Within r2SCAN0, an As substitutional on O (site 4 of 5) in Sr2Ta2O7 (strontium pyrotantalate) (space group Cmcm) (1 in 28) (remark: doubtful) is found to have a calculated largest spacing between adjacent energy levels near the Fermi level of 2.606 eV. In experiments on undoped Sr2Ta2O7 (Cmcm), the band gap is 4.6 eV. In2AlPSb2 (space group Cm) was studied in HSE06, where its calculated largest spacing between adjacent energy levels near the Fermi level equals 0.789 eV and its calculated E_gap (HOMO-LUMO) equals 0.789 eV. Within HSE06, a neutral vacant O site in SrPtPoO6 (space group P312) (27-atom cell) (remark: doubtful: the cell isn't fully relaxed) is found to have a calculated largest spacing between adjacent energy levels near the Fermi level of 1.663 eV and a calculated E_gap (HOMO-LUMO) of 1.663 eV. Within TASK, Ba2VN3 (space group Cmcm) is found to have a calculated largest spacing between adjacent energy levels near the Fermi level of 1.467 eV and a calculated E_gap (HOMO-LUMO) of 1.467 eV. A Pt substitutional on Ti in rhombohedral barium titanate (1 in 9) was studied in HSE06, where its calculated largest spacing between adjacent energy levels near the Fermi level equals 3.548 eV and its calculated E_gap (HOMO-LUMO) equals 3.548 eV. Measurements on undoped BaTiO3 (tetragonal, P4mm) find a band gap of 3.3 eV. AlNbO4 (aluminum niobate) (space group I41md) was studied in r²SCAN, where its calculated largest spacing between adjacent energy levels near the Fermi level equals 2.597 eV and its calculated E_gap (HOMO-LUMO) equals 2.597 eV. Within HSE06, As substituting for P (site 2 of 3) in CuSi2P3 (space group Cc) (1 in 18) (remark: doubtful: the cell isn't fully relaxed) is found to have a calculated largest spacing between adjacent energy levels near the Fermi level of 1.002 eV and a calculated E_gap (HOMO-LUMO) of 1.002 eV. Within CAM-B3LYP, a N substitutional on P (site 3 of 4) in InGa7P8 (space group Amm2) (1 in 16) is found to have a calculated largest spacing between adjacent energy levels near the Fermi level of 3.851 eV and a calculated E_gap (HOMO-LUMO) of 3.851 eV. A Pb substitutional on Ge in monoclinic indium germanate (1 in 6) was studied in HISS, where its calculated largest spacing between adjacent energy levels near the Fermi level equals 4.492 eV and its calculated E_gap (HOMO-LUMO) equals 4.492 eV. Experiment gives undoped In2Ge2O7 (C2/m) a band gap of 4.43 eV. Within GW (G0W0 from r2SCAN), a Rh substitutional on Y in beta-yttrium disilicate (1 in 6) is found to have a calculated largest spacing between adjacent energy levels near the Fermi level of 4.704 eV and a calculated E_gap (HOMO-LUMO) of 4.704 eV. Within r²SCAN, Al substituting for Hg (site 2 of 2) in HgZn3SeTe3 (space group R3m) (16.7% Al) is found to have a calculated largest spacing between adjacent energy levels near the Fermi level of 0.380 eV and a calculated E_gap (HOMO-LUMO) of 0.000 eV. Within HSE06, N substituting for O (6-fold site) in Ba2Lu2O5 (space group P4/mmm) (1 in 20) is found to have a calculated largest spacing between adjacent energy levels near the Fermi level of 2.175 eV, a calculated E_gap (HOMO-LUMO) of 1.165 eV, a M_tot per cell of 1 μ_B and a largest atomic spin magnetic moment of 0.515 μ_B. Within GW (G0W0 from PBE), a neutral As-on-In antisite defect in InAl5As6 (space group C2) (48-atom cell) (remark: doubtful) is found to have a calculated largest spacing between adjacent energy levels near the Fermi level of 0.828 eV. Within HSE06, a neutral N-on-Li antisite defect (next to 4 Li, 4 N and 2 V) in Li7VN4 (lithium nitridovanadate) (space group P42/nmc) (48-atom cell) (remark: doubtful) is found to have a calculated largest spacing between adjacent energy levels near the Fermi level of 1.809 eV. Ca2Mn2O2SSe (space group P1) was studied in HSE06, where its calculated largest spacing between adjacent energy levels near the Fermi level equals 3.323 eV, its calculated E_gap (HOMO-LUMO) equals 3.323 eV and its largest atomic spin magnetic moment equals 4.107 μ_B. A N substitutional on O (site 5 of 5) in MgZrTiO5 (space group Cmc21) (10% N) was studied in GGA-PBEsol (remark: doubtful), where its calculated largest spacing between adjacent energy levels near the Fermi level equals 1.579 eV.